When Y2Sn3Sb (space group I41/amd) is calculated with GGA-PBEsol, the average DOS within approximately ±0.4 eV of the Fermi level is 0.384 states/eV per atom.

We ran SevenNet-0 (machine-learned potential) on a Si_{Al} center in Rb2LiAlF6 (space group No. 164) (site fraction 1/6) and found that its substitution energy is 1.94 eV.

We ran AM05 on a (101) slab of PtAu4 (space group No. 87) (film 3.4 angstroms in thickness) (remark: doubtful) and found that its average DOS within approximately ±0.2 eV of the Fermi level is 0.425 states/eV per atom.

When a (110) slab of B3 LiCl (film 11.5 angstroms in thickness) is calculated with DFT-LDA, the surface energy σ is 0.33 J/m2.

We ran r2SCAN meta-GGA on a Pd_{Co} center in Ti3Co (space group No. 63) (site fraction 1/6) and found that its average DOS within approximately ±0.4 eV of the Fermi level is 1.198 states/eV per atom.

We ran PET-OMat-S (machine-learned potential) on Y2InSn2 (space group No. 127) and found that its V/N is 27.2 Å³/atom.

When Fe2Co3Sb4 (space group No. 8) is calculated with SOGGA, the average DOS within approximately ±0.4 eV of the Fermi level is 0.753 states/eV per atom, the spin polarization near the Fermi level is -19.79 % and the largest on-site spin moment is 2.450 Bohr magnetons.

When an ultrathin sheet of UB2O6 (space group No. 15) (2L) is calculated with HSE12s, the computed minimum vertical band gap is 5.505 eV and the directional harmonic mean hole mass ⟨1/mh*⟩⁻¹ is 6.297 mₑ.

We ran r2SCAN meta-GGA on a neutral Na interstitial in NaY3SiS7 (space group P63) (24-atom cell, from the pure elements) and found that its ΔEf is 1.68 eV.

When RbGaPH (space group P3m1) is calculated with r2SCAN meta-GGA, the computed minimum vertical band gap is 2.100 eV.

When a Na_{Sn} center in delta-AuSn (site fraction 1/16) is calculated with SevenNet-0 (machine-learned potential), the substitution energy is -0.59 eV.

We ran r2SCAN meta-GGA on a neutral Ga vacancy (10-fold site) in LaFe2Ga9 (space group P6/mmm) (24-atom cell, from the pure elements) and found that its ΔEf is 1.51 eV.

We ran PET-MAD-S 1.6 (machine-learned potential) on a Vac_{Cs}^× center in Cs2NaNbOF5 (space group No. 107) (30-site supercell, all Δμ = 0 relative to the elemental phases) and found that its ΔEf is 1.47 eV.

When a (111) slab of AuCu3-type YbSn3 (film 10.7 angstroms in thickness) is calculated with r2SCAN meta-GGA, the surface energy σ is 0.51 J/m2.

We ran GGA-PBEsol on Li4MoO5 (space group P-1) and found that its computed largest eigenvalue gap in the neighborhood of the Fermi level is 2.800 eV and its computed E_LUMO − E_HOMO is 2.800 eV.

We ran MACE-MPA-0 (machine-learned potential) on Pd2AuAg2In2 (space group C2/m) and found that its bulk modulus is 85 GPa.

When a Co_{Ru} center in LaYRuPd (space group No. 216) (site fraction 1/8) is calculated with GGA-PBEsol, the substitution energy is 0.34 eV.

When a Pt_{Pd} center (12-fold site) in Pd8AuSn6 (space group No. 148) (site fraction 1/16) is calculated with r²SCAN+SOC, the average DOS within approximately ±0.4 eV of the Fermi level is 0.377 states/eV per atom.

We ran HSE06 hybrid DFT on a Hf_{Al}^× center (12-fold site) in HfCoAl5 (space group No. 123) (28-atom simulation cell) and found that its average DOS within approximately ±0.4 eV of the Fermi level is 0.290 states/eV per atom.

When a (100) slab of Ti3Zn2Ga (space group No. 65) (film 5.9 angstroms in thickness) is calculated with HSE06 hybrid DFT, the average DOS within approximately ±0.2 eV of the Fermi level is 0.654 states/eV per atom.

We ran PET-OMat-S (machine-learned potential) on a (001) slab of Rb3Mn2Br7 (space group No. 139) (film 13.6 angstroms in thickness) (remark: not the ground state) and found that its surface energy σ is 0.06 J/m2.

When a Sb_{As} center (site 3 of 3) in Ba2Au3CuAs4 (space group No. 21) (site fraction 1/12) is calculated with r²SCAN-L (remark: doubtful: it includes the strain energy of another functional's geometry), the substitution energy is -0.12 eV.

Measurements on ScTe (P63/mmc) find a volume of 24.71 Å³/atom (293 K, diffraction). When ScTe (space group P63/mmc) is calculated with SevenNet-l3i5 (machine-learned potential), the V/N is 25.6 Å³/atom.

We ran BEEF-vdW on a Ge_{Sb} center in A15 V3Sb (space group No. 223) (site fraction 1/8) (remark: doubtful: it includes the strain energy of another functional's geometry) and found that its substitution energy is -0.38 eV.

We ran r2SCAN meta-GGA on a Co_{Mn} center in MnGe2 (space group No. 140) (site fraction 1/8) (remark: doubtful: the cells may differ in a second way, such as a distortion that only some of them made, so their differences needn't come from the stated change) and found that its substitution energy is -0.21 eV.

When P substituting for N (site 3 of 4) in NbW4CN4 (space group P3m1) (8.33% P) is calculated with HISS, the average DOS within approximately ±0.4 eV of the Fermi level is 0.298 states/eV per atom.

We ran r²SCAN+rVV10 on a Vac_{Rb}^× center in Rb2AgCl7 (space group No. 12) (40-atom simulation cell) (remark: doubtful: the moment doesn't fit the electron count, so bands are partly filled on this k-mesh) and found that its total magnetization of the cell is 0.500 Bohr magnetons and its largest on-site spin moment is 0.076 Bohr magnetons.

When Ba2CuGa3Al4 (space group No. 115) is calculated with MGGAC, the average DOS within approximately ±0.4 eV of the Fermi level is 0.326 states/eV per atom.

When a Vac_{Pt}^× center (next to 6 Al, 4 Nb and 2 Pt) in NbMoPt2Al4 (space group No. 25) (32-site supercell, all Δμ = 0 relative to the elemental phases) is calculated with HSE06 hybrid DFT (remark: doubtful: it includes the strain energy of another functional's geometry), the ΔEf is 0.91 eV.

We ran HSE12s on a (100) slab of Na2Fe2OSe2 (space group No. 139) (film 10.0 angstroms in thickness) and found that its work function Φ is 3.56 eV.

We ran DFT-LDA on an As_{Nb} center in D022 NbAl3 (11.1% As doping) and found that its average DOS within approximately ±0.4 eV of the Fermi level is 0.224 states/eV per atom.

When Hf6InN (space group R-3) is calculated with PET-OMat-S (machine-learned potential) (remark: without LO-TO splitting), the top zone-centre optical mode is 514 1/cm.